{"formula": "Rh", "sg": "Fm-3m", "xc": "PBEsol+DMFT", "largest lasting magnetic moment of any d shell in the paramagnetic regime [μB]": 0.132, "maximum equal-time d-shell moment [μB]": 1.326, "quasiparticle mass renormalization": 1.225}
{"formula": "Ag9Cu", "sg": "P4/mmm, tetragonal", "xc": "r²SCAN", "lattice parameter along the a axis [Å]": 2.864, "lattice parameter c [Å]": 20.36, "mass density [g cm⁻³]": 10.28, "mean distance to the closest neighbouring atom [Å]": 2.813}
{"formula": "NiY2GeO6", "sg": "R-3, rhombohedral", "xc": "r²SCAN", "maximum local spin moment [μB]": 1.671}
{"formula": "LuSeCl", "sg": "F-43m, cubic", "xc": "SevenNet-0+D3(BJ) (machine-learned potential)", "wavenumber of the lowest-lying optical phonon at the Brillouin zone centre (negative if imaginary) [cm-1]": 118.5}
{"formula": "Mg2Cu2AsP", "sg": "Imma, orthorhombic", "xc": "HSE", "calculated band gap [eV]": 0.38}
{"formula": "1T-NiTe2", "expt.": "volume 22.94 Å³/atom (diffraction)", "xc": "r2SCAN+rVV10", "volume [Å^3/atom]": 22.6}
{"formula": "InAl2BAs4", "sg": "Amm2, orthorhombic", "xc": "HSE", "electron band mass [m0]": 0.17}
{"formula": "Bi2Sb2S3Te3", "sg": "R-3m", "case": "+2.25% shear strain between [1-100] and [0001]", "xc": "DFT-LDA", "energy relative to the unstrained structure [meV/atom]": 1.578, "shear stress [GPa]": 0.823}
{"formula": "Cs2SrHgCl6", "sg": "Fm-3m, cubic", "xc": "DD-RSH-CAM", "calculated smallest direct gap [eV]": 6.185}
{"formula": "Zr2NbMoC3", "sg": "R3m, rhombohedral", "xc": "SevenNet-l3i5 (machine-learned potential)", "wavenumber of the lowest-lying optical phonon at the Brillouin zone centre (negative if imaginary) [cm-1]": 89.84}
{"formula": "GaAl3N4", "sg": "Amm2, orthorhombic", "case": "+2% axial strain in the [100] direction", "expt.": "Al0.75Ga0.25N (alloy, wurtzite, P63mc): band gap 5.25 eV (film, 300 K, deep-UV photoluminescence)", "xc": "r2SCAN-L", "calculated smallest direct gap [eV]": 3.567}
{"formula": "ferroelectric LiNbO3", "sg": "R3c", "case": "+2.4% uniaxial strain along [0001], other dimensions held", "expt.": "unstrained LiNbO3 (R3c): smallest direct gap 4.3 eV (single crystal, 298 K, direct transition)", "xc": "HSE", "calculated smallest direct gap [eV]": 5.080}
{"formula": "Y3ScPt4", "sg": "P4/mmm", "xc": "PET-OMat-S (machine-learned potential)", "B_0 [GPa]": 115}
{"formula": "K2Mg2AsP", "sg": "P21/m", "case": "2 + 2 superlattice", "xc": "rMGGAC", "electron band mass [m0]": 0.27}
{"formula": "Ga2O3", "sg": "R-3, rhombohedral", "expt.": "Ga2O3 (C2/m): static permittivity 10 (approximate)", "xc": "r2SCAN+D3(BJ)-ATM", "low-frequency dielectric constant": 13.9}
{"formula": "KNaIn2I3Br", "sg": "Pm, monoclinic", "xc": "HSE", "calculated band gap [eV]": 3.03}